Ni3ZnGa3 (Ia-3d): calculated and measured properties

### Volume
| source | value | notes |
|---|---|---|
| DFT-r2SCAN | 12.96 Å³/atom | calculated |
| expt. | 13.33 Å³/atom | diffraction |

### Density
| source | value | notes |
|---|---|---|
| DFT-r2SCAN | 8.25 g/cm³ | calculated |
| expt. | 8.01 g/cm³ | Ga4Ni3 type, X-ray diffraction |